19H-carborundum, under biaxial strain of +2.25% in the (11-20) plane
functional: Tersoff (force field)
remark: doubtful: the cell isn't fully relaxed
energy difference ΔE with respect to the unstrained lattice: 16.89 meV/atom
⟨σ∥⟩ (tension positive): 11.83 GPa

h-tungstic oxide in P6/mmm, pressurized to 5 GPa
functional: DFT-PBE
calculated band-gap energy: 0.70 eV
expt.: WO3 (P6/mmm): band gap 2.81 eV (nanostructure, UV-vis diffuse reflectance)